DFT results

Q: What does PET-MAD-S 1.6 (machine-learned potential) give for TiNbZn4 (space group F-43m)?
A: The V/N is 14.6 Å³ per atom.

Task: estimate the r2SCAN result for Pb2B2SiO7 (space group P-421m).
Answer: V/N 11.6 Å³ per atom

Q: What does MACE-MPA-0+D3(BJ) (machine-learned potential) give for In2AsPO6 (space group R3m)?
A: The V/N is 15.7 Å³ per atom.

Experiment gives unstrained CuNb13O33 (C2/m) a volume of 14.04 Å³/atom (294 K, diffraction).
Q: What does PBEsol give for CuNb13O33 (space group C2/m) (+1.5% biaxial strain in the (100) plane)?
A: The V/N is 14.3 Å³ per atom.

Task: estimate the rVV10 result for Al3GaGe4Se4 (space group Pm).
Answer: V/N 25.4 Å³ per atom

Task: estimate the PBEsol result for Cu2Bi2SnO4SeS (space group Cmcm).
Answer: V/N 14.8 Å³ per atom

Task: estimate the PBEsol result for Sr3HfSnO7 (space group I4mm).
Answer: V/N 14.3 Å³ per atom

Q: What does HISS give for Au2CuGe4 (space group R-3m)?
A: The V/N is 18.6 Å³ per atom.

When unstrained Cs2KTiF6 (Fm-3m) is measured, the volume is 18.93 Å³/atom (diffraction).
Task: estimate the PBEsol result for Cs2KTiF6 (space group Fm-3m) (-1.5% biaxial strain in the (111) plane).
Answer: V/N 18.3 Å³ per atom

Q: What does PBEsol give for SrZn3Ga (space group I4mm) (-0.75% biaxial strain in the (110) plane)?
A: The V/N is 19.4 Å³ per atom.

Task: estimate the PET-MAD-S 1.6+D3(BJ) (machine-learned potential) result for POF (space group P21).
Answer: V/N 15.1 Å³ per atom

Q: What does r2SCAN give for Pd3In (space group Pm-3m)?
A: The V/N is 16.1 Å³ per atom.